DFT results

Calculations on monoclinic CoAgRu₆ [P2/m] with r2SCAN (remark: doubtful) yield a heat of formation of 0.3 eV per atom.
Calculations on BaSrZnBi2 [Cmc21] with MACE-MPA-0 (machine-learned potential) (remark: without LO-TO splitting) yield an ω_max(Γ) of 130 cm⁻¹.
With PBEsol, we obtain for hexagonal V₂MoZrN₄ [P6̄m2] a mean atomic volume of 10 Å3/atom.
Calculations on orthorhombic MgSnCSe [Pmm2] with PBEsol yield a total-energy difference E − E(ordered I212121) of -3.986 meV per atom.
Calculations on Ba2CoZnO2S2 [P3m1] (on the lattice of Sr2CoZnO2S2) with r2SCAN yield a magnetic moment of 0.4 Bohr magnetons per atom.
Calculations on WMg6 [Fm-3m] with revTPSS yield a mean atomic volume of 22 Å3/atom.
With r2SCAN, we obtain for tetragonal Ba₂OTe [P4/nmm] a mean atomic volume of 32 Å3/atom. Experimentally, it has a volume of 31.49 Å³/atom (200 K, diffraction).
Calculations on monoclinic Pb₄Te₂SSe [Cm] with WC (remark: doubtful: it includes the strain energy of another functional's geometry) yield a heat of formation of -0.3 eV per atom.
With HSE06, we obtain for orthorhombic BAl₃P₄ [Amm2] a mean atomic volume of 18 Å3/atom.
Calculations on tetragonal AgCu₂I₄ [P4̄2m] ((110) plane strained biaxially by +2%) with GFN1-xTB (tight binding) yield a mean atomic volume of 34 Å3/atom.
Calculations on Hf2TiNb3C2 [P3m1] with PET-OMat-S (machine-learned potential) yield a bulk modulus B_0 of 146 GPa.
Calculations on Zr2Zn3Al3 [Pmmm] (+0.75% biaxial strain in the (100) plane) with GAM yield a DOS within ~0.2 eV of E_F of 0.315 states/eV per atom, a strain energy E_s of 1.050 meV per atom and a ⟨σ_∥⟩ (tension positive) of 1.597 GPa.
With HSE06, we obtain for Mg2Sc6O [Fm-3m] (at 4.5 GPa) a DOS within ~0.2 eV of E_F of 0.676 states/eV per atom.
Calculations on trigonal HfZrSnO₆ [P3m1] with r2SCAN yield a heat of formation of -3.1 eV per atom.
With PBEsol+DMFT, we obtain for monoclinic Fe₃Pt [P2/m] (keeping the Fe₃Ni lattice) a largest screened d-shell local moment in the paramagnetic phase of 1.883 μB and a largest instantaneous d-shell moment m_inst of 2.371 μB.
With HSE06, we obtain for 4H-zinc sulphide ((112̄0) plane strained biaxially by +0.5%) (remark: doubtful: the reference from which the result counts may be unsound) a strain energy E_s of -0.262 meV per atom.